Computed values

* HfGe2 (space group Cmcm), +1% uniaxial strain along [001]: r²SCAN V/N 17.9 Å³ per atom [lab value: unstrained HfGe2 (Cmcm): volume = 18.03 Å³/atom (diffraction)]
* Zn2Hg2SSeTe2 (space group Fmm2): vdW-DF3-opt1 V/N 27.6 Å³ per atom
* Ba3MgO (space group Pm-3m), -1% biaxial strain in the (001) plane: SevenNet-0 (machine-learned potential) V/N 35.7 Å³ per atom
* Ca$_{3}$SnSe$_{4}$ (space group P4/mmm, No. 123), under 2 GPa pressure: r²SCAN+D3(BJ) V/N 25.3 Å³ per atom